NaSbTe₂ [R3̄m] (uniaxial strain ε = +3.6% along [0001]) was studied in CHGNet 0.3.0 (machine-learned potential), where its lowest ω_opt(Γ) (< 0 if imaginary) equals 39.30 1/cm. ordered In₀.₃₇₅Ga₀.₅Al₀.₁₂₅N [Pm] was studied in PET-OMat-S (machine-learned potential), where its bulk modulus B equals 147 GPa. K2CO3 [P63/mmc] (+1.5% uniaxial strain along [0001]) was studied in HSE06@PBE, where its theoretical direct band gap equals 5.019 eV. Within PBE, Mn₂AuIn [P4/mmm] (under biaxial strain of +2% in the (110) plane, other dimensions fixed) is found to have a net spin moment of 0.00 Bohr magnetons per atom. Sr₂FeOsO₆ [Fm3̄m] ((111)-plane biaxial strain: +3%) was studied in PBE (remark: doubtful), where its net spin moment equals 0.63 Bohr magnetons per atom. Within PBEsol, K₃TaO₈ [I4̄2m] is found to have a theoretical energy band gap of 3.27 eV. Within PBEsol, Pb₃ZnS₄ [R3̄m] (at 2 GPa) is found to have an atomic volume of 22.3 A^3/atom. Within PBEsol, Nb₂Ru₃Co₃ [P4̄m2] (+1% strain along the [100] axis, no transverse cell relaxation) is found to have an electronic DOS in a window of about ±0.2 eV centered on the Fermi energy of 1.082 states/eV per atom, a strain energy of 1.209 meV per atom and an applied uniaxial stress (σ > 0 for tension) of 3.627 GPa. ordered PbS₀.₂₅Se₀.₂₅Te₀.₅ [Pm] was studied in rev-vdW-DF2, where its theoretical energy band gap equals 0.43 eV. Ga₂AlB₃N₆ [R3] (at 3 GPa) was studied in r2SCAN+rVV10, where its hole effective mass mh* harmonically averaged over directions equals 1.087 m₀. LiF₂H [R3̄m] ((0001)-plane biaxial strain: -1%) was studied in PET-OMat-S (machine-learned potential), where its strain energy equals 0.477 meV per atom and its average in-plane stress (tensile positive) equals -0.906 GPa. Within MACE-MPA-0+D3(BJ) (machine-learned potential), wurtzite AlN [P63mc] (-0.75% uniaxial strain along [11-20]) is found to have a strain energy of 0.559 meV per atom and an applied uniaxial stress (σ > 0 for tension) of -2.339 GPa. Within GW (G0W0@PBE), ordered Ge₀.₂Si₀.₈C [P3m1] is found to have a theoretical energy band gap of 2.28 eV. ordered MgSn₀.₅Ge₀.₅O₃ [R3] was studied in PBE, where its hole effective mass mh* harmonically averaged over directions equals 1.945 m₀. Measurements on LaCo5 (P6/mmm) find a density of 8.03 g/cm³ (approximate) and a = 5.11, c = 3.97 Å. Within PBEsol, CaCu5-type LaCo5 [P6/mmm] is found to have a calculated density of 8.631 g/cm^3, a mean nearest-neighbour (NN) spacing of 2.503 Å, an a of 4.944 Å, a c-axis lattice parameter of 3.940 Å and an average distance from the Co site to its first coordination shell of 2.446 Å. ordered In₀.₅Ga₀.₂₅Al₀.₂₅N [P3m1] (under biaxial strain of +1.5% in the (112̄0) plane, other dimensions fixed) was studied in PBE, where its hole effective mass mh* harmonically averaged over directions equals 0.187 m₀, its strain energy equals 6.284 meV per atom and its average in-plane stress (tensile positive) equals 4.972 GPa.